Calculated properties

When KN3 (I4/mcm) is measured, the volume is 16.62 Å³/atom (diffraction). Within MACE-MPA-0 (machine-learned potential), tetragonal KN3 is found to have a volume per atom of 18 Å^3/atom.